[r2SCAN meta-GGA] Ba4CuNb3O12 in No. 229 (remark: has imaginary modes; without LO-TO splitting): highest phonon wavenumber at q = 0 (without LO–TO splitting) = 742 cm⁻¹
[r2SCAN+U] K2NiF4-type Pr2NiO4 (remark: without LO-TO splitting): highest phonon wavenumber at q = 0 (without LO–TO splitting) = 709 cm⁻¹
[r2SCAN meta-GGA] BiSc3(BO3)4 in No. 155 (remark: has imaginary modes; without LO-TO splitting): highest phonon wavenumber at q = 0 (without LO–TO splitting) = 1270 cm⁻¹
[r2SCAN meta-GGA] CuGaZrSe3 in No. 63 (remark: has imaginary modes; without LO-TO splitting): highest phonon wavenumber at q = 0 (without LO–TO splitting) = 232 cm⁻¹
[r2SCAN+U+rVV10] fresnoite-type (NH4)2V3O8 (remark: has imaginary modes; without LO-TO splitting): highest phonon wavenumber at q = 0 (without LO–TO splitting) = 3449 cm⁻¹
[r2SCAN meta-GGA] SrAlSiH in No. 156 (remark: without LO-TO splitting): highest phonon wavenumber at q = 0 (without LO–TO splitting) = 1286 cm⁻¹
[r2SCAN+rVV10] VPS4 in No. 12 (remark: has imaginary modes; without LO-TO splitting): highest phonon wavenumber at q = 0 (without LO–TO splitting) = 578 cm⁻¹
[r2SCAN meta-GGA] Na4Al3Ge3O12Cl sodalite (remark: without LO-TO splitting): highest phonon wavenumber at q = 0 (without LO–TO splitting) = 949 cm⁻¹
[r2SCAN meta-GGA] Nd2HgO4 in C2/m (remark: without LO-TO splitting): highest phonon wavenumber at q = 0 (without LO–TO splitting) = 661 cm⁻¹
[r2SCAN meta-GGA] CaBiGaO5 in No. 15 (remark: has imaginary modes; without LO-TO splitting): highest phonon wavenumber at q = 0 (without LO–TO splitting) = 735 cm⁻¹
[r2SCAN+rVV10] chalcopyrite CuInTe2 (remark: without LO-TO splitting): highest phonon wavenumber at q = 0 (without LO–TO splitting) = 176 cm⁻¹
[r2SCAN meta-GGA] Bi6WO12 in No. 148 (remark: without LO-TO splitting): highest phonon wavenumber at q = 0 (without LO–TO splitting) = 813 cm⁻¹
[r2SCAN meta-GGA] TaN in No. 109 (remark: without LO-TO splitting): highest phonon wavenumber at q = 0 (without LO–TO splitting) = 602 cm⁻¹
[r2SCAN meta-GGA] Ba(BF4)F in No. 38 (remark: has imaginary modes; without LO-TO splitting): highest phonon wavenumber at q = 0 (without LO–TO splitting) = 1088 cm⁻¹
[r2SCAN+U] Y5V2O12 in No. 12 (remark: has imaginary modes; without LO-TO splitting): highest phonon wavenumber at q = 0 (without LO–TO splitting) = 742 cm⁻¹
[r2SCAN meta-GGA] La3SbO7 in No. 63 (remark: without LO-TO splitting): highest phonon wavenumber at q = 0 (without LO–TO splitting) = 725 cm⁻¹
[r2SCAN+rVV10] CsK2Sb in Fm-3m (remark: without LO-TO splitting): highest phonon wavenumber at q = 0 (without LO–TO splitting) = 114 cm⁻¹
[r2SCAN meta-GGA] AgScSeS in No. 160 (remark: without LO-TO splitting): highest phonon wavenumber at q = 0 (without LO–TO splitting) = 344 cm⁻¹
[r2SCAN meta-GGA] YCuSnS3 in No. 11 (remark: without LO-TO splitting): highest phonon wavenumber at q = 0 (without LO–TO splitting) = 303 cm⁻¹
[r2SCAN meta-GGA] SrMgGe2O6 in No. 15 (remark: without LO-TO splitting): highest phonon wavenumber at q = 0 (without LO–TO splitting) = 842 cm⁻¹
[r2SCAN+rVV10] Cu2MnSiTe4 in No. 121 (remark: without LO-TO splitting): highest phonon wavenumber at q = 0 (without LO–TO splitting) = 349 cm⁻¹
[r2SCAN meta-GGA] marcasite-type RuTe2 in No. 58 (remark: without LO-TO splitting): highest phonon wavenumber at q = 0 (without LO–TO splitting) = 236 cm⁻¹; vs experimental value: RuTe2 (Pa-3): highest zone-centre phonon = 247 cm⁻¹ (single crystal, 80 K, far-infrared reflectance peak)
[r2SCAN meta-GGA] NbNiGa in F-43m (remark: without LO-TO splitting): highest phonon wavenumber at q = 0 (without LO–TO splitting) = 271 cm⁻¹
[r2SCAN+rVV10] LaGaSe2 in No. 6 (remark: without LO-TO splitting): highest phonon wavenumber at q = 0 (without LO–TO splitting) = 225 cm⁻¹